| crystal | space group | case | theory | remark | result | measured |
|---|---|---|---|---|---|---|
| MgCd₄S₃Te₂ | R3m, #160 | - | DFT (PBEsol) | - | mean atomic volume 28.1 Å³ per atom | - |
| ZrPd | P4/nmm | - | MS-PBEl | - | formation energy per atom -0.63 eV/atom | ZrPd (Cm): formation enthalpy -122.6 kJ/mol (high-temperature mixing calorimetry at 1400 K) |
| NbCo₂Si | Fm3̄m, #225 | - | PBEsol+SOC | - | net spin moment 0.42 μB/atom | - |
| FeGe₂C₆P₆ | P3̄1m, #162 | - | r2SCAN0 | - | calculated band gap 1.96 eV | - |
| Na6AsPS8 | Pm | -1% uniaxial strain along [001] | DFT (PBEsol) | doubtful | hole effective mass (harmonic mean over directions) 3.799 m_e | - |
| Y4SnWS2 | P2/m | - | HSE06 hybrid DFT | - | Debye temperature derived from elastic moduli 291.4 K | - |
| BaCuSO₆ | P312, #149 | - | DFT (PBEsol) | - | electronic density of states near the Fermi level (within about 0.2 eV) 0.521 states/eV per atom; spin polarization near the Fermi level 67.46 %; maximum atom-resolved spin moment 0.342 Bohr magnetons | - |
| AcLaTl₂Te₃Se | C2/m, #12 | -0.5% (001) biaxial strain | DFT (PBEsol) | - | mean atomic volume 35.9 Å³ per atom | - |
| VCo₄Ga₃ | Cmcm, #63 | - | r2SCAN+rVV10 | doubtful: it includes the strain energy of another functional's geometry | energy difference ΔE with respect to the I4/mmm ordered configuration 23.83 meV per atom | - |
| Ir₇In | Fm3̄m, #225 | - | N12-SX | doubtful | electronic density of states near the Fermi level (within about 0.2 eV) 0.657 states/eV per atom | - |
| RuAu₅ | C2/m, #12 | - | N12 | - | formation energy per atom 0.21 eV/atom | - |
| VAu₂ | Cmcm, #63 | +1.2% (010) biaxial strain | DFT (PBEsol) | - | electronic density of states near the Fermi level (within about 0.4 eV) 0.941 states/eV per atom; maximum atom-resolved spin moment 1.903 Bohr magnetons; energy difference ΔE with respect to the unstrained lattice 4.960 meV per atom; avg. in-plane stress (+ = tension) 3.895 GPa | - |
| InGa₅P₂Bi₄ | P3m1, #156 | - | N12 | - | electronic density of states near the Fermi level (within about 0.4 eV) 0.206 states/eV per atom | - |
| KReF₆ | Fm3̄m, #225 | [110] axis strained uniaxially by +3% | PET-OMat-S (machine-learned potential) | - | mean atomic volume 24.0 Å³ per atom | - |
| CuInSe₂ | R3̄m, #166 | -1.5% (0001) biaxial strain | HSE06 hybrid DFT | - | electronic density of states near the Fermi level (within about 0.2 eV) 0.250 states/eV per atom; Fermi velocity averaged over the Fermi surface 3.990 10⁵ m/s; energy difference ΔE with respect to the unstrained lattice 3.898 meV per atom; avg. in-plane stress (+ = tension) -2.048 GPa | - |
| VCo₂Sn | Fm3̄m, #225 | - | DFT-LDA | - | net spin moment 0.62 μB/atom | saturation moment per atom 0.3 μB (L2_1) |